DFT results

Task: estimate the r2SCAN+rVV10 result for Mg3WN4 in Fmm2.
Answer: ΔH_f -0.99 eV atom⁻¹

Task: estimate the r2SCAN+rVV10 result for BaKAs in F-43m, no. 216.
Answer: ΔH_f -0.97 eV atom⁻¹

Task: estimate the r2SCAN+rVV10 result for MgCs4Ge3Cl12 in R3m, no. 160.
Answer: ΔH_f -1.76 eV atom⁻¹

Task: estimate the HSE06 result for YIO4 in P2/c.
Answer: ΔH_f -1.55 eV atom⁻¹

Q: What does PBEsol give for HgBi2Se2Cl4 in C2/m, no. 12?
A: The ΔH_f is -0.75 eV atom⁻¹.

Q: What does HSE06 give for PbSrO3 in R-3, no. 148?
A: The ΔH_f is -1.70 eV atom⁻¹.
Experiment gives PbSrO3 (Pnma) a formation enthalpy of -949.4 kJ/mol (powder, 298.15 K, isoperibol solution calorimetry in 6M HCl).

Q: What does r2SCAN+rVV10 give for CsPbClF2 in Cm?
A: The ΔH_f is -2.41 eV atom⁻¹.

Task: estimate the r²SCAN result for CaMn2As2 in P-3m1.
Answer: ΔH_f -0.92 eV atom⁻¹